First-principles data

Crystal, Space group, Case, Functional, Result, lab value
Ti3SnO8, P2, -, r²SCAN, "electronic permittivity 5.88; lowest optical vibration at Γ 135 cm⁻¹; highest vibration at Γ, with the longitudinal shift 827 cm⁻¹; lowest polar vibration 135 cm⁻¹; static birefringence 3.19", -
GaLa3O6, #36, -, r²SCAN, lattice thermal conductivity along a at 300 K by the Boltzmann equation in r2SCAN 2.97 W/(m K); lattice thermal conductivity along b at 300 K by the Boltzmann equation in r2SCAN 2.52 W/(m K); lattice thermal conductivity along c at 300 K by the Boltzmann equation in r2SCAN 4.18 W/(m K); free path beyond which half of the heat is carried at 300 K by the Boltzmann equation in r2SCAN 42.9 nm; mean lattice thermal conductivity with one isotope of each element at 300 K by the Boltzmann equation in r2SCAN 3.23 W/(m K); share of the heat-carrying phonons' scattering that is by four-phonon collisions at 300 K by the Boltzmann equation in r2SCAN 6.3 %, -
SbSc5Te4, #166, -, r²SCAN+rVV10, bulk modulus 71 GPa, -
rhombohedral Bi2Te3, #166, "temperature: 300, grain: 20", r²SCAN+rVV10, lattice thermal conductivity in its best direction at 300 K by the Boltzmann equation in r2SCAN 2.21 W/(m K); mean lattice thermal conductivity with one isotope of each element at 300 K by the Boltzmann equation in r2SCAN 1.73 W/(m K); share of the heat-carrying phonons' scattering that is by four-phonon collisions at 300 K by the Boltzmann equation in r2SCAN 8.9 %; free path beyond which half of the heat is carried at 300 K by the Boltzmann equation in r2SCAN 24.2 nm; lattice thermal conductivity along a at 300 K by the Boltzmann equation in r2SCAN 2.21 W/(m K); lattice thermal conductivity along b at 300 K by the Boltzmann equation in r2SCAN 2.21 W/(m K), "thermal conductivity 1.1 W/(m K) (in the basal plane, 295 K, less the electrons' part)"
OSc2, #141, (112) facet, r²SCAN, surface energy 1.5 J/m2, -
Ba3Sn5, Cmcm, (100) surface, r²SCAN, surface energy 0.6 J/m2, -
Zr2TaTe6, C2/m, -, r²SCAN, shear modulus 16 GPa; Young's modulus 38 GPa, -
Fe5Pt3, #65, -, r²SCAN, bulk modulus 201 GPa, -
AuBi4Rh, #12, -, r²SCAN+rVV10, volume 26 Å³/atom, -
Ba5Bi2O2, #123, (112) facet, r²SCAN, surface energy 0.5 J/m2, -
CdMgTe4Zn2, #82, "temperature: 900, bands: hse06, carriers: electrons, doping: 19", strained cells' stresses (r²SCAN+rVV10), "longitudinal modulus, as AMSET was given it 70 GPa", -
ordered Mg0.75Zn0.25S, #31, -, DD-r²SCANH with spin-orbit coupling, excess of the least direct gap over the band gap by DD-r2SCANH 0.00 eV, -